Computed values

| compound | symmetry | case | experiment | theory | volume [Å³ per atom] |
|---|---|---|---|---|---|
| NbRu7 | Cmm2 | - | - | GFN1-xTB (tight binding) | 14.3 |
| zinc-blende CdS | F-43m | +0.5% biaxial strain in the (110) plane | unstrained CdS (F-43m): volume 24.81 Å³/atom (diffraction) | WC | 24.8 |
| trigonal In2NP | P3m1, #156 | - | - | PBEsol | 20.1 |
| tetragonal Ti2MoAl5 | I4/mmm, #139 | - | - | LDA | 14.9 |
| Cd3ZnS2Te2 | P3m1 | at 6 GPa | - | optB88-vdW+U | 26.1 |
| trigonal InScMo2O8 | P-3m1, #164 | - | - | PBEsol | 17.6 |
| hexagonal Zr2ZnAl3 | P63/mmc, #194 | - | - | LDA | 16.5 |
| Cd2Pb2S3Se | Pmm2 | - | - | r2SCAN | 31.1 |
| monoclinic LiCd2Ti6C3 | Cm, #8 | - | - | PET-OMat-S (machine-learned potential) | 15.0 |
| bcc molybdenum | - | ε_[110] = +0.5%, uniaxial | unstrained Mo (Im-3m): volume 15.59 Å³/atom (diffraction) | r2SCAN | 15.7 |
| tetragonal Ga3NSb2 | I-4m2, #119 | - | - | PBEsol | 21.7 |
| rhombohedral Sn4SSeTe2 | R3m, #160 | (11-20)-plane biaxial strain: +3.6% | - | revPBE0 | 32.0 |
| trigonal KScS2 | P-3m1, #164 | - | KScS2 (R-3m): volume 22.76 Å³/atom (292 K, diffraction) | LDA | 21.6 |
| tetragonal BaPdGaSi2 | I4mm, #107 | - | - | PBEsol | 20.0 |
| Be4S3O | Cm | - | - | PBEsol | 12.2 |
| orthorhombic Pd5Zn | Cmmm, #65 | - | - | PBEsol | 14.3 |
| tetragonal Fr2AgScBr2Cl4 | I4/mmm, #139 | - | - | AM05 | 30.7 |
| monoclinic Cd2Si2P3As | C2, #5 | - | - | PBEsol | 21.6 |
| hexagonal MoPdGa | P-6m2, #187 | - | - | HSE06 | 14.9 |
| tetragonal Cs2ZnF5 | P4/mmm, #123 | (001)-plane biaxial strain: -1% | - | MS-PBEl | 22.9 |
| triclinic LiF2 | P-1, #2 | - | - | PBEsol+D3 | 10.9 |
| tetragonal Zn2SSe | I-42d, #122 | (110)-plane biaxial strain: -1% | - | PBEsol | 20.5 |
| Na3As-type lithium phosphide | - | - | volume 14.63 Å³/atom (167 K, diffraction) | LDA | 13.7 |
| rhombohedral potassium hexafluoroarsenate | R-3, #148 | ε_[0001] = -1.5%, uniaxial | unstrained KAsF6 (R-3): volume 14.17 Å³/atom (291 K, diffraction) | LDA | 12.2 |